DFT results

PET-OMAD-S (machine-learned potential) run on CdGeN2 (I-42d, No. 122) finished: V/N = 13.0 Å3/atom
DFT-PBEsol run on Cu2NaKTeSe (P-3m1, No. 164), 2/2 superlattice finished: V/N = 23.7 Å3/atom
DFT (LDA) run on SnIn (P-6m2, No. 187), 3/3 superlattice finished: V/N = 25.5 Å3/atom
HSE12s run on Co2LiSi (Fm-3m, No. 225) finished: V/N = 9.6 Å3/atom
DFT-PBEsol run on GaAlPt2Mg2 (P-6m2, No. 187), 1/1 superlattice finished: V/N = 15.9 Å3/atom
DFT-HSE06 run on Bi2HgZnSr2Na2 (P-4m2, No. 115), 3/3 superlattice finished: V/N = 30.6 Å3/atom
DFT-PBEsol run on YLuNi4Sb2 (P-6m2), 1 + 1 superlattice finished: V/N = 16.7 Å3/atom
DFT-PBEsol run on Y3PTe2 (P-3m1, No. 164) finished: V/N = 26.0 Å3/atom
r2SCAN+rVV10 run on ZrTiAl6 (P4/nmm), 2 + 2 superlattice finished: V/N = 16.3 Å3/atom
HSE06+D3 run on Ge2InGaBi2Se2 (P3m1, No. 156), 2/2 superlattice finished: V/N = 29.9 Å3/atom
PET-OMat-S (machine-learned potential) run on HfTiNb4 (Amm2), 1 + 1 superlattice finished: V/N = 18.8 Å3/atom
DFT-r2SCAN run on Cu3KRbCsAsP (R3m, No. 160), 1/1 superlattice finished: V/N = 27.5 Å3/atom
PET-MAD-S 1.6 (machine-learned potential) run on ZnCdSe2 (R3m), 1 + 1 superlattice finished: V/N = 25.7 Å3/atom
r2SCAN0 run on WZ GaAs finished: V/N = 22.3 Å3/atom [observed: GaAs (F-43m): volume 22.59 Å³/atom (diffraction)]
DFT-PBEsol run on SnTi2 (P63/mmc, No. 194) finished: V/N = 17.7 Å3/atom [observed: volume 17.81 Å³/atom (diffraction)]
PET-OMat-S (machine-learned potential) run on Cu4Mg2CaSr (P4/mmm, No. 123), 2/2 superlattice finished: V/N = 19.9 Å3/atom
rMS-RPBEl run on RhPtAg (P2/m), 1 + 1 superlattice finished: V/N = 15.1 Å3/atom
HSE06+D3 run on TiPt2Se3S3 (R3), 1 + 1 superlattice finished: V/N = 20.9 Å3/atom
DFT-PBEsol run on SnMgPbSe3 (P3m1, No. 156) finished: V/N = 25.2 Å3/atom
DFT-r2SCAN run on Ag3Ti (Pmmn, No. 59) finished: V/N = 16.9 Å3/atom
PET-OMat-S (machine-learned potential) run on RhAuO2 (R-3m, No. 166) finished: V/N = 13.0 Å3/atom
DFT-PBEsol run on FeMn4 (I4/m, No. 87) finished: V/N = 10.6 Å3/atom
EAM (force field) run on WNi4CoFe2 (P4/mmm, No. 123), 1/1 superlattice finished: V/N = 11.5 Å3/atom
DFT-r2SCAN run on RhLiZnGa (Pm), 1 + 1 superlattice finished: V/N = 13.7 Å3/atom
HSE12s run on AuIn2 (P63/mmc) finished: V/N = 23.1 Å3/atom [observed: AuIn2 (Fm-3m): volume 22.91 Å³/atom (diffraction)]
DFT-PBEsol run on Ni2SrBaS6 (P-6m2, No. 187), 1/1 superlattice finished: V/N = 19.8 Å3/atom
DFT-r2SCAN run on SrGeN (P4/nmm, No. 129) finished: V/N = 18.6 Å3/atom
DFT-r2SCAN run on Cu3YP2 (P-3m1, No. 164) finished: V/N = 14.9 Å3/atom
DFT-HSE06 run on Mg2HgAs2 (P3m1) finished: V/N = 21.7 Å3/atom
PET-MAD-S 1.6 (machine-learned potential) run on Zr2Hf2CN2 (I-4m2, No. 119), 1/1 superlattice finished: V/N = 13.9 Å3/atom
DFT-PBEsol run on rutile-type ZrO2 finished: V/N = 12.7 Å3/atom [observed: ZrO2 (P21/c): volume 11.72 Å³/atom (diffraction)]
DFT-PBEsol run on Ge2AsP (Amm2, No. 38), 3/3 superlattice finished: V/N = 18.8 Å3/atom